DFT results

According to rev-vdW-DF2, 1T-hafnium diselenide (uniaxial strain ε = +1.5% along [0001]) has a volume per atom of 25.2 Å3/atom.
According to r2SCAN-L, tetragonal RuGa2 (P4/mmm) has a volume per atom of 17.0 Å3/atom.
At the SCAN+rVV10 level, rhombohedral H4PbPCl3 (R3) shows a volume per atom of 19.3 Å3/atom.
At the DFT-r2SCAN level, monoclinic CoIrGe2 (P21) (uniaxial strain ε = +0.8% along [001]) shows a volume per atom of 13.8 Å3/atom.
At the DFT-PBEsol level, triclinic CaMgO4 (P-1) (ordered P-1 structure with 58% unlike-atom pairs) shows a volume per atom of 11.1 Å3/atom.
At the DFT-PBEsol level, BeCd5S4Te2 (P3m1) shows a volume per atom of 25.6 Å3/atom.
At the DFT-PBEsol level, CeSF (P4/nmm) (-0.75% biaxial strain in the (001) plane) shows a volume per atom of 17.2 Å3/atom. Experiment gives unstrained CeSF (P4/nmm) a volume of 18.45 Å³/atom (diffraction).
At the vdW-DF-C09 level, hexagonal BaAs (P63/mmc) shows a volume per atom of 34.6 Å3/atom.
At the SevenNet-0 (machine-learned potential) level, Sr2LaRuO6 (P-1) (remark: doubtful) shows a volume per atom of 15.1 Å3/atom.
According to DFT-r2SCAN, monoclinic Sr6AsP2At3 (C2/m) (ordered C2/m structure with 33% unlike-atom pairs) has a volume per atom of 36.5 Å3/atom.
According to PET-MAD-S 1.6 (machine-learned potential), tetragonal Mo2VSi2 (P4/mbm) ((001) biaxial strain, ε = +1.2%) has a volume per atom of 14.0 Å3/atom.
At the PET-OMat-S (machine-learned potential) level, cubic Mo3Zn (Pm-3n) shows a volume per atom of 15.2 Å3/atom.
At the PET-OMat-S (machine-learned potential) level, cubic Ti7Co (Im-3m) shows a volume per atom of 16.0 Å3/atom.
According to rVV10, CS14 (R-3m) (-1.5% biaxial strain in the (0001) plane) has a volume per atom of 24.9 Å3/atom. In experiments on unstrained CS14 (R-3m), the volume is 25.30 Å³/atom (diffraction).
At the PET-OMat-S (machine-learned potential) level, PtPdGe2 (Pmn21) (+0.75% biaxial strain in the (001) plane) shows a volume per atom of 16.9 Å3/atom.
According to DFT-HSE06, La2PdPtAu2Al4 (Amm2) has a volume per atom of 20.4 Å3/atom.
According to OFR2, La2Sc2HfZrPt4 (C222) has a volume per atom of 22.5 Å3/atom.
According to PET-MAD-S 1.6 (machine-learned potential), tetragonal CsLiZnS2 (I-4m2) has a volume per atom of 23.2 Å3/atom.
At the DFT-r2SCAN level, tetragonal W2Co4CuNi (P4/nmm) shows a volume per atom of 11.6 Å3/atom.
At the SevenNet-0 (machine-learned potential) level, monoclinic Mg2ZrVN4 (P2/m) shows a volume per atom of 10.7 Å3/atom.
At the DFT-PBEsol level, tetragonal La2HfScGa4 (P4/mmm) shows a volume per atom of 21.4 Å3/atom.
According to r2SCAN+D3(BJ), C8H12Cl4N4O2V2 (P-1) (at 0.5 GPa) has a volume per atom of 12.3 Å3/atom. Measurements on C8H12Cl4N4O2V2 (P-1) at ambient pressure find a volume of 13.76 Å³/atom (120 K, diffraction).
At the r2SCAN+D3(BJ) level, Mo3Se4Te2 (P3m1) shows a volume per atom of 22.7 Å3/atom.
At the DFT-PBEsol level, rhombohedral Mg4Ge3Se5Te2 (R3m) shows a volume per atom of 22.4 Å3/atom.
At the DFT-r2SCAN level, rhombohedral GaCoF6 (R-3) shows a volume per atom of 11.6 Å3/atom.
At the N12 level, monoclinic TiNb3Co2Si4 (C2) shows a volume per atom of 13.9 Å3/atom.
At the PET-OMat-S (machine-learned potential) level, orthorhombic V11Co (Immm) shows a volume per atom of 13.1 Å3/atom.
At the DFT-HSE06 level, tetragonal SrRh2SiGe (P4/nmm) shows a volume per atom of 17.9 Å3/atom.
According to DFT-PBEsol, MoB (I41/amd) (at 10 GPa) has a volume per atom of 9.9 Å3/atom. In the lab, MoB (I41/amd) at ambient pressure shows a volume of 10.23 Å³/atom (diffraction).
According to DFT-PBE, cubic Ba6Mg15Mn8 (Fm-3m) has a volume per atom of 26.9 Å3/atom.
According to DFT-HSE06, trigonal Rb3K3Cd6AsP5 (P31m) has a volume per atom of 29.7 Å3/atom.
According to PET-MAD-S 1.6 (machine-learned potential), tetragonal ordered Zr2Zn0.5Cd0.5 (P4/nmm) has a volume per atom of 21.2 Å3/atom.